DFT results

LDA run on B27-BTi, +1% biaxial strain in the (001) plane finished: mean atomic volume = 10.3 Å³ per atom [experiment: unstrained BTi (Pnma): volume 10.67 Å³/atom (diffraction)]
LDA run on Cs2Ge2Br3I3 (Pmmm), at 1.5 GPa finished: mean atomic volume = 33.3 Å³ per atom
PET-MAD-S 1.6 (machine-learned potential) run on PdPtTe4 (P2/m, monoclinic), +1% biaxial strain in the (001) plane finished: mean atomic volume = 26.2 Å³ per atom
PBEsol run on B2NP (R3m, rhombohedral) finished: mean atomic volume = 8.7 Å³ per atom
MACE-MPA-0 (machine-learned potential) run on Al5Ru (Amm2, orthorhombic) finished: mean atomic volume = 15.1 Å³ per atom
CHGNet 0.3.0 (machine-learned potential) run on IrO6Sr3Zn (R-3c, rhombohedral) finished: mean atomic volume = 14.0 Å³ per atom
r2SCAN run on cubic Na3SbSe4 (I-43m) finished: mean atomic volume = 26.3 Å³ per atom [experiment: volume 26.38 Å³/atom (diffraction)]
WC run on elpasolite Cl6Cs2LiY (Fm-3m, cubic) finished: mean atomic volume = 28.0 Å³ per atom [experiment: volume 28.82 Å³/atom (diffraction)]
EAM (force field) run on AgCo2Cu2 (C2/m, monoclinic) finished: mean atomic volume = 12.9 Å³ per atom
PW91 run on h-NSc finished: mean atomic volume = 13.6 Å³ per atom [experiment: NSc (Fm-3m): volume 10.94 Å³/atom (diffraction)]
PBEsol run on Ge2Li2O5 (Ccc2, orthorhombic) finished: mean atomic volume = 12.6 Å³ per atom
RPBE run on I2Li4Se2Sr (P4/mmm, tetragonal), +2% uniaxial strain along [110] finished: mean atomic volume = 31.0 Å³ per atom
LDA run on CdCl2-type Cl2Ni, -2% biaxial strain in the (0001) plane finished: mean atomic volume = 17.4 Å³ per atom [experiment: unstrained Cl2Ni (R-3m): volume 20.31 Å³/atom (diffraction)]
PBE run on Co9LaZn2 (R-3m, rhombohedral) finished: mean atomic volume = 13.4 Å³ per atom
PBE run on Ga3InN4 (Amm2, orthorhombic), -0.5% biaxial strain in the (010) plane finished: mean atomic volume = 12.7 Å³ per atom
PBE run on Rh2Ni7Cu19 (P4mm) finished: mean atomic volume = 11.8 Å³ per atom
MACE-MPA-0 (machine-learned potential) run on Ti3Ni3GeSi2 (P-62m) finished: mean atomic volume = 13.5 Å³ per atom
rev-vdW-DF2 run on NbS8Sn3 (Pm, monoclinic) finished: mean atomic volume = 22.6 Å³ per atom
PBE run on N7Nb5TaTi (I4mm, tetragonal), at 2 GPa finished: mean atomic volume = 10.6 Å³ per atom
PBE+D3(BJ) run on Mo2ReS8W (Cm, monoclinic), -4.5% uniaxial strain along [010] finished: mean atomic volume = 16.8 Å³ per atom
rigid-ion Morse (force field) run on MgZn5O6 (P-3m1), -2% uniaxial strain along [11-20] finished: mean atomic volume = 9.0 Å³ per atom
rev-vdW-DF2 run on CuTlAsCl (P3m1), at 2 GPa finished: mean atomic volume = 25.2 Å³ per atom
PBE run on beta-Mn2V2O7 (C2/m) finished: mean atomic volume = 12.6 Å³ per atom [experiment: volume 12.85 Å³/atom (diffraction)]
r2SCAN+SOC run on ThPt2Ge2 (P4/nmm) finished: mean atomic volume = 19.0 Å³ per atom